Calculations on ordered Mg₀.₅Zn₀.₅O in Cm, no. 8 (at 2 GPa) with GGA-PBEsol yield a cell volume per atom of 11.7 Å³/atom.
Calculations on Hf₂O₈VZr in Cmmm, no. 65 (-3.6% biaxial strain in the (001) plane, other dimensions held) with SCAN yield a largest atomic spin magnetic moment of 0.961 Bohr magnetons.
With rev-vdW-DF2, we obtain for GePbSSe in Pmn2₁, no. 31 a ρ_calc of 6.500 g cm⁻³, a mean NN distance of 2.732 angstrom, an a of 4.075 angstrom, a b-axis lattice constant of 11.65 angstrom, a c-axis lattice parameter of 4.205 angstrom and a mean distance between the lead site and the 3 closest atoms of 2.911 angstrom.
Calculations on AgTi₂ in I4/mmm, no. 139 with GGA-PBEsol yield a N(E) within ~0.2 eV of EF of 0.704 states/eV per atom and an average Fermi velocity of 3.377 10⁵ m/s.
Calculations on CoNi₂Si₆ in Immm, no. 71 with MS2 yield a calculated energy gap of 0.00 eV.
With GGA-PBEsol, we obtain for CsFeMo2O8 in P-3m1 an enthalpy of formation of -1.93 eV/atom.
Calculations on a 2D sheet of CaI₂ with GGA-PBEsol yield an average in-plane Young's modulus of the sheet of 17.47 N/m.
Calculations on Ni3Fe in R-3m with MACE-MPA-0 (machine-learned potential) yield a cell volume per atom of 11.2 Å³/atom. Experiment gives Ni3Fe (Pm-3m) a volume of 11.14 Å³/atom (diffraction).